| Formula | Symmetry | System | Theory | Remark | Result | experimental value |
|---|---|---|---|---|---|---|
| Al₂AsSb | #156 | -1.2% (10-10) biaxial strain | LDA | - | calculated minimum direct energy gap 0.154 eV | - |
| Y₂W₂O₉ | #2 | using the La₂W₂O₉ cell parameters | HSE06 | - | calculated minimum direct energy gap 4.462 eV | - |
| Ba4PI4Br | C2/m | - | r2SCAN+D3(BJ)-ATM+SOC | - | calculated minimum direct energy gap 1.960 eV | - |
| K₂TaSBr₅ | #107 | - | DD-r2SCANH | - | calculated minimum direct energy gap 3.848 eV | - |
| Ba₃SrHf₄O₁₂ | #38 | +1.2% (001) biaxial strain | HSE12 | - | calculated minimum direct energy gap 5.820 eV | - |
| NaGeAs | #160 | - | AM05 | - | calculated minimum direct energy gap 0.514 eV | - |
| Sc₂InGaN₄ | #12 | - | HISS | - | calculated minimum direct energy gap 3.628 eV | - |
| antifluorite Mg₂Si | - | +1% (111) biaxial strain | AM05 | doubtful: the gap is so narrow that the bands may be crossed or inverted | calculated minimum direct energy gap 1.729 eV | unstrained Mg2Si (Fm-3m): smallest direct gap = 2.17 eV (roughly, at 77 K, by reflectivity) |
| Al₂Se₅ | #87 | +1% (001) biaxial strain, out-of-plane dimension fixed | PBEsol+D3(BJ)-ATM | - | calculated minimum direct energy gap 1.936 eV | - |
| KPO₃ | #160 | - | r2SCAN | doubtful | calculated minimum direct energy gap 4.036 eV | - |
| Te | #152 | - | r2SCAN | - | calculated minimum direct energy gap 0.533 eV | band gap = 0.33 eV (298 K) |
| AgIn₂PSe₂ | #119 | +0.5% (001) biaxial strain | HSE06 | - | calculated minimum direct energy gap 0.839 eV; strain-induced change in total energy 0.267 meV per atom; mean in-plane stress σ∥ (positive = tensile) 0.311 GPa | - |
| rock-salt YN | Fm-3m | +3.6% shear strain between [001] and [110] | r2SCAN | - | calculated minimum direct energy gap 0.900 eV | unstrained YN (Fm-3m): smallest direct gap = 1.45 eV (powder, optical absorption edge) |
| Cd₃HgTe₄ | #160 | - | r2SCAN0 | - | calculated minimum direct energy gap 1.786 eV | Cd0.75Hg0.25Te (alloy, F-43m): optical gap = 1.15 eV (film, electrodeposited as x = 0.72, annealed at 300 C with Hg loss, optical absorption) |
| InGa₄As₂Sb₃ | #44 | -1% (001) biaxial strain | HISS | - | calculated minimum direct energy gap 0.875 eV; strain-induced change in total energy 1.827 meV per atom; mean in-plane stress σ∥ (positive = tensile) -1.100 GPa | - |
| LiAlS₂ | #194 | - | PBE0 | - | calculated minimum direct energy gap 4.038 eV | - |